DFT results

| Compound | Symmetry | System | Method | Atomic volume [Å³/atom] | lab value |
|---|---|---|---|---|---|
| ordered GeS₁.₅Te₀.₅ | P3m1, No. 156 | - | r²SCAN+rVV10 | 22 | - |
| LaYCu₂O₆ | R32, No. 155 | - | r²SCAN+D3(BJ) | 11 | - |
| GaSbO₄ | P2₁/c, No. 14 | - | MACE-MPA-0 (machine-learned potential) | 11 | - |
| CuAgIn₂Se₂Te₂ | P1, No. 1 | - | DFT (r2SCAN) | 29 | - |
| SrGa₂B₂N | I4/mmm, No. 139 | at 5 GPa | rev-vdW-DF2 | 13 | - |
| Heusler TiCu₂Al | - | - | EAM (force field) | 15 | volume = 13.66 Å³/atom (diffraction) |
| InGa₂Al₃As₆ | P3m1, No. 156 | - | vdW-DF3-opt2 | 24 | - |
| Cd₂RuZn₃ | R3̄m, No. 166 | - | PET-OMAD-S (machine-learned potential) | 16 | - |
| Li3Rh6SiGe2 | Immm | - | PET-MAD-S 1.6 (machine-learned potential) | 12 | - |
| Rh₂Co₃Ni | C2/m, No. 12 | - | SevenNet-l3i5 (machine-learned potential) | 12 | - |
| L12 MnNi₃ | Pm3̄m, No. 221 | - | r²SCAN+rVV10 | 11 | volume = 11.60 Å³/atom (diffraction) |
| Mg₂Hg₃Se₃Te₂ | R3m, No. 160 | - | DFT (r2SCAN) | 31 | - |
| Mn₂NiPt₉ | P3̄m1, No. 164 | +0.8% biaxial strain in the (0001) plane | DFT (PBEsol) | 14 | - |
| Cr₇Ge | Pm3̄, No. 200 | +1% biaxial strain in the (001) plane | GAM | 12 | - |
| CsRbLi₄BiSb | Pmm2, No. 25 | - | DFT (PBEsol) | 31 | - |
| LiCa₂PSe | P4/mmm, No. 123 | -1.5% biaxial strain in the (001) plane | LAK | 26 | - |
| Sr₃GeO₅ | P4̄3m, No. 215 | at 5 GPa | rigid-ion Morse (force field) | 16 | - |
| Cd₂Mg₃ZnO₆ | P1, No. 1 | - | hybrid DFT (HSE06) | 13 | - |
| ordered Sn₀.₅Ge₀.₅ | P6̄m2, No. 187 | - | DFT (LDA) | 27 | - |
| TaSi₂ | Cmcm, No. 63 | - | hybrid DFT (HSE06) | 15 | TaSi2 (P6422): volume = 14.47 Å³/atom (diffraction) |
| Sc2AsSe | C2/m | - | HSE03 | 20 | - |
| Cu₃Sc₃SiSe₈ | P4̄, No. 81 | - | DFT (r2SCAN) | 25 | - |
| Zr2TaRu6Sn3 | Cmmm | - | r²SCAN+SOC | 17 | - |
| Rb4SSe | P4/mmm | +1% biaxial strain in the (001) plane | HSE03+SOC | 42 | - |
| orthorhombic LaTaO₄ | - | -1% uniaxial strain along [010] | rev-vdW-DF2 | 14 | unstrained LaTaO4 (Cmc21): volume = 13.72 Å³/atom (diffraction) |
| MgLa2TiO6 | C2/m | - | MACE-MPA-0 (machine-learned potential) | 12 | MgLa2TiO6 (P21/c): volume = 12.10 Å³/atom (diffraction) |
| K2LiAlH6 | Fm-3m | at 4.5 GPa | r²SCAN+D3(BJ)-ATM | 10 | - |
| In₄NAs₂Bi | P3m1, No. 156 | - | r²SCAN+SOC | 27 | - |
| ZrAlN₂ | I4₁/amd, No. 141 | - | PET-OMat-S (machine-learned potential) | 11 | - |
| MgO | P4₂/mnm, No. 136 | - | PET-MAD-S 1.6+D3(BJ) (machine-learned potential) | 12 | MgO (Fm-3m): volume = 9.35 Å³/atom (300 K, diffraction) |
| C15 TaV2 | Fd-3m | -2% uniaxial strain along [110] | HISS | 15 | unstrained TaV2 (Fd-3m): volume = 15.29 Å³/atom (diffraction) |
| Pd3Cu2Ge | Cmmm | -3% uniaxial strain along [010] | DFT (r2SCAN) | 14 | - |